Calculated properties

TiPtSi (F-43m, #216) / PET-OMAD-S (machine-learned potential) / volume per atom 16.6 Å3/atom
AlB2N3 (Imm2, #44), pressurized to 8 GPa / DFT (r2SCAN) / volume per atom 7.1 Å3/atom
Y3PdAl3Si2 (P-62m, #189) / MS-PBEl / volume per atom 19.5 Å3/atom
Ga3AlPAs3 (Pmm2), +0.5% biaxial strain in the (001) plane / r²SCAN+D4 / volume per atom 22.0 Å3/atom
CoPt3 (R-3m, #166) / EAM (force field) / volume per atom 14.0 Å3/atom [expt.: CoPt3 (Pm-3m): volume 14.06 Å³/atom (diffraction)]
ordered In0.25Al0.75Sb0.25As0.75 (P3m1, #156), -1.5% biaxial strain parallel to (10-10) / N12 / volume per atom 24.7 Å3/atom
ordered Mg0.25Hg0.5Zn0.25Te (P3m1, #156) / DFT (PBEsol) / volume per atom 32.5 Å3/atom
Sr5MgS6 (C2/m, #12) / PET-MAD-S 1.6 (machine-learned potential) / volume per atom 25.9 Å3/atom
ZnInGaS4 (I-4) / r²SCAN+D4 / volume per atom 22.1 Å3/atom
MgCN2 (P6_3/mmc, #194) / MACE-MPA-0 (machine-learned potential) / volume per atom 11.5 Å3/atom
TaMo (Cmme, #67) / hybrid DFT (HSE06) / volume per atom 16.6 Å3/atom
ordered HgS0.2Se0.8 (R3m, #160) / DFT (r2SCAN) / volume per atom 28.8 Å3/atom